Computed values

r2SCAN gives CdS (cadmium sulfide) [P3m1, trigonal] an atomic volume of 25.4 Å³ per atom. In experiments on CdS (F-43m), the volume is 24.81 Å³/atom (diffraction).
r2SCAN gives Na₂HCl [P4/mmm, tetragonal] an atomic volume of 19.2 Å³ per atom.
PET-OMat-S (machine-learned potential) gives Au₃Nb₄ [P6/mmm, hexagonal] an atomic volume of 18.2 Å³ per atom.
r2SCAN predicts that Mg2Zn5S4Se3 [R3m] has an atomic volume of 21.8 Å³ per atom.
r2SCAN gives FeScC₂ [P4/nmm, tetragonal] (remark: doubtful) an atomic volume of 10.3 Å³ per atom.
HSE06 gives SrMg2Ti2O7 [Cm] (Cm order with 50% unlike pairs) an atomic volume of 11.3 Å³ per atom.
r2SCAN+rVV10 gives TiMoTe₄ [P6̄m2, hexagonal] an atomic volume of 26.8 Å³ per atom.
GFN1-xTB (tight binding) predicts that Al₃GaAs₄ [R3m, rhombohedral] ((0001) plane strained biaxially by -2%) has an atomic volume of 21.7 Å³ per atom.
PBEsol gives FeCu₅ [Cmmm, orthorhombic] an atomic volume of 11.4 Å³ per atom.
PET-OMat-S (machine-learned potential) predicts that In₃Co₃Cu₂ [P6̄2m, hexagonal] has an atomic volume of 15.9 Å³ per atom.
PET-MAD-S 1.6 (machine-learned potential) gives Pd5SnPb [P4/mmm] (+0.5% uniaxial strain along [001]) an atomic volume of 18.0 Å³ per atom.
r2SCAN gives Ru₃HfC [Pm3̄m, cubic] ((110) plane strained biaxially by +0.8%) an atomic volume of 13.5 Å³ per atom.
SevenNet-0 (machine-learned potential) predicts that La₂SbSe [Fd3̄m, cubic] has an atomic volume of 31.8 Å³ per atom.
PBEsol predicts that Fe₃MnC₄ [Pmm2, orthorhombic] has an atomic volume of 7.5 Å³ per atom.
SevenNet-0 (machine-learned potential) gives Mo₄W₄Ta [I4/mmm, tetragonal] an atomic volume of 16.3 Å³ per atom.
PET-OMat-S (machine-learned potential) predicts that Mo₄Hf₅ [P3̄m1, trigonal] has an atomic volume of 19.0 Å³ per atom.
rVV10 predicts that C₆H₁₀S₆ [C2, monoclinic] (under 6 GPa pressure) has an atomic volume of 10.4 Å³ per atom.
HSE06 gives AlGaMgS₃Se [P1, triclinic] an atomic volume of 23.0 Å³ per atom.
PBEsol predicts that Bi₂MgO₆ [P4₂/mnm, tetragonal] (uniaxially strained by +1.5% along [110]) has an atomic volume of 13.0 Å³ per atom.
rev-vdW-DF2 predicts that Pt₂Te₃ [R3̄m, rhombohedral] has an atomic volume of 24.2 Å³ per atom. In experiments on Pt2Te3 (R-3m), the volume is 23.54 Å³/atom (diffraction).
LDA predicts that W₃Ag [Fm3̄m, cubic] has an atomic volume of 15.6 Å³ per atom.
vdW-DF3-opt1 predicts that CuHg₆ [R3̄m, rhombohedral] has an atomic volume of 22.1 Å³ per atom.
GAM predicts that Pb3Nb2HfO9 [P-3m1] has an atomic volume of 14.1 Å³ per atom.
PET-MAD-S 1.6 (machine-learned potential) gives ZrSi₃O₈ [Cmmm, orthorhombic] an atomic volume of 9.0 Å³ per atom.